First-principles data

Formula & Space group & Functional & Remark & Result & lab value \\
\hline
NbCrB4 & P6/mmm & r2SCAN meta-GGA & - & density 6.04 g cm⁻³; formation energy with respect to competing phases -11 meV atom⁻¹; crystal binding energy relative to isolated atoms 6.36 eV/atom; electronic DOS g(E$_F$) 0.25 per eV per atom & - \\
SrLu2ZnO5 & Cmcm & r2SCAN meta-GGA & - & formation energy from the elements -3.13 eV/atom & - \\
PrLuO$_3$ perovskite & - & DFT (PBE) & - & density 8.19 g cm⁻³; formation energy with respect to competing phases 15 meV atom⁻¹ & - \\
CuV$_2$O$_6$ (copper(II) metavanadate) & Cmmm & r2SCAN meta-GGA & the magnetic order is undecided & net magnetization 0.11 μ_B/atom & - \\
alpha-Sr2VO4 & I4/mmm & PBE+U & - & volume 13.7 Å³ per atom & volume 13.22 Å³/atom (diffraction) \\
Fe$_2$MoAl & Fm$\bar{3}$m & r2SCAN meta-GGA & - & net magnetization 0.00 μ_B/atom & - \\
Fe4Ni5Si3 & Imm2 & r2SCAN meta-GGA & - & density 7.52 g cm⁻³; formation energy with respect to competing phases 62 meV atom⁻¹; crystal binding energy relative to isolated atoms 4.97 eV/atom; electronic DOS g(E$_F$) 0.52 per eV per atom & - \\
Ba3Cd2Sb2Te2 & R-3m & r2SCAN meta-GGA & - & electronic part of the relative permittivity at the r²SCAN level 8.85 & - \\